Crystal	Space group	Case	expt.	Method	Remark	Result
orthorhombic Ga$_{2}$MgN$_{4}$Sn	Pmm2	-	-	HSE06	-	calculated E$_{gap}$ 1.7 eV
tetragonal NiPdTi$_{2}$	P4mm	-	-	SCAN	doubtful: it includes the strain energy of another functional's geometry	E$_{f}$ -0.4 eV atom⁻¹
monoclinic Al$_{2}$BiGaIn$_{3}$P$_{5}$	Cm	-	-	PET-OMAD-S+D3(BJ) (machine-learned potential)	-	incompressibility 68 GPa
trigonal HfS$_{2}$SnTe$_{2}$	P3m1	-	-	r2SCAN+rVV10	-	softest optical mode frequency at q = 0 (negative if unstable) 10.12 cm-1
trigonal Si$_{5}$Sn	P3m1	-	-	PBEsol on HSE06 bands with spin–orbit coupling	doubtful	mean mobility of electrons over crystal directions at 300 K 756.7 cm2/V·s; μ$_{e}$,ab (300 K) 819.6 cm2/V·s; μ$_{e}$,∥c (300 K) 630.8 cm2/V·s; electron mobility at 300 K averaged over directions in the strained plane 819.6 cm2/V·s; electron mobility perpendicular to the strained plane at 300 K 630.8 cm2/V·s; Tr(μ$_{h}$)/3 at T = 300 K 1904 cm2/V·s
rhombohedral Ni$_{3}$Pt	R$\bar{3}$m	+4.5% shear strain between [1-100] and [0001]	-	LDA	-	electronic DOS in a window of about ±0.2 eV centered on the Fermi energy 1.739 states/eV per atom; average electron speed at the Fermi level 2.506 10⁵ m/s; spin polarisation near the Fermi level -74.75 %; largest atomic spin magnetic moment 0.677 μ_B
rhombohedral AuPt	R$\bar{3}$m	-	-	PBEsol	-	softest optical mode frequency at q = 0 (negative if unstable) 68.81 cm-1
RbNiSbF6	P3	-	-	CHGNet 0.3.0 (machine-learned potential)	-	volume 19 Å^3/atom
Lu$_2$AsPO$_8$	I$\bar{4}$m2	-	-	HSE06	doubtful: it includes the strain energy of another functional's geometry	mixing enthalpy with respect to I41/amd LuPO$_{4}$ and I41/amd LuAsO$_{4}$ 5.746 meV per atom
monoclinic HfNbSe$_{8}$Zr$_{2}$	C2/m	-1% biaxial strain in the (100) plane	-	rVV10	without LO-TO splitting	highest-frequency Γ mode without LO–TO splitting 248 cm-1
orthorhombic CGeSi	Imm2	+1.5% uniaxial strain along [100]	-	r2SCAN+rVV10	doubtful: the gap is so narrow that the bands may be crossed or inverted	calculated E$_{gap}$ 0.0 eV
rhombohedral ordered Mg$_{0.75}$Zn$_{0.25}$Se	R$\bar{3}$m	at 5 GPa	-	LAK	-	calculated E$_{gap}$ 1.7 eV
tetragonal PtRh	P4/mmm	-	-	MS-PBEl	-	electronic DOS in a window of about ±0.2 eV centered on the Fermi energy 1.623 states/eV per atom; average electron speed at the Fermi level 4.086 10⁵ m/s
cubic W	Pm$\bar{3}$n	+0.5% uniaxial strain along [110]	-	PBEsol	-	electronic DOS in a window of about ±0.2 eV centered on the Fermi energy 0.309 states/eV per atom; ΔE vs. the undeformed cell 0.398 meV per atom; tension-positive uniaxial stress 1.603 GPa
magnetite (Fe$_{3}$O$_{4}$)	-	-1.5% uniaxial strain along [001]	-	r²SCAN	-	softest optical mode frequency at q = 0 (negative if unstable) 131.9 cm-1
Zr2Ir3In2	R-3m	-	-	PET-OMat-S (machine-learned potential)	-	E$_{f}$ -0.6 eV atom⁻¹
cubic ClCs$_{2}$O$_{6}$Sc	Fm$\bar{3}$m	-	-	HSE06	-	mass per unit volume 5.605 g/cm3; average nearest-neighbor distance ⟨d$_{NN}$⟩ 2.003 Å; lattice constant a 8.062 Å; mean distance d$_{avg}$ of the 3 nearest atoms from the Cs site 2.867 Å
trigonal Hf$_{6}$N$_{2}$O	P$\bar{3}$1m	at 7.5 GPa	-	r²SCAN	-	relative volume change -3.620 %
monoclinic IrSi	P2$_{1}$/c	-	IrSi (Pnma): volume 13.99 Å³/atom (diffraction)	PBEsol	-	volume 14 Å^3/atom
orthorhombic MgSeTe$_{2}$Zn$_{2}$	Imm2	+4.5% shear strain between [100] and [010]	-	PBEsol	without LO-TO splitting	highest-frequency Γ mode without LO–TO splitting 271 cm-1
trigonal N$_{6}$TiZn$_{3}$Zr$_{2}$	P31m	-	-	r²SCAN	-	E$_{f}$ -1.1 eV atom⁻¹
rhombohedral AgAlS$_{2}$	R$\bar{3}$m	-	AgAlS2 (P3m1): volume 18.14 Å³/atom (diffraction)	HSE06	-	volume 20 Å^3/atom
hexagonal ordered Hf$_{0.5}$Ti$_{0.5}$B$_{2}$	P6/mmm	-	-	mBEEF	-	electronic DOS in a window of about ±0.2 eV centered on the Fermi energy 0.130 states/eV per atom
Sc2In2AlN5	R3m	at 2 GPa	-	PBEsol	without LO-TO splitting	highest-frequency Γ mode without LO–TO splitting 663 cm-1
orthorhombic AuInS$_{2}$	Pmn2$_{1}$	-	-	PBEsol	-	volume 25 Å^3/atom
Nb2V3Al	R-3m	+2.4% biaxial strain in the (11-20) plane	-	PBEsol	-	volume 15 Å^3/atom
tetragonal ordered Ta$_{0.5}$Nb$_{0.5}$Ru	P4/mmm	-	-	PET-OMAD-S (machine-learned potential)	-	incompressibility 236 GPa
tetragonal GaO$_{4}$P	I$\bar{4}$	-	GaO4P (trigonal, P3121): density 3.567 g/cm³	PBEsol	-	lattice constant a 4.907 Å; lattice parameter c 7.419 Å; mass per unit volume 3.062 g/cm3; average nearest-neighbor distance ⟨d$_{NN}$⟩ 1.592 Å
Zr3WO8	P1	-	-	PET-MAD-S 1.6 (machine-learned potential)	-	incompressibility 198 GPa
monoclinic ordered WSe$_{0.25}$Te$_{1.75}$	Cm	+1.6% uniaxial strain along [001]	-	LDA	-	calculated min. direct gap 0.813 eV
Ba2SrO3	P-3m1	-	-	GW (G0W0 from PBE)	-	calculated E$_{gap}$ 3.7 eV
rhombohedral Ag$_{2}$I$_{6}$Te	R$\bar{3}$	-	-	optB88-vdW	-	softest optical mode frequency at q = 0 (negative if unstable) 18.47 cm-1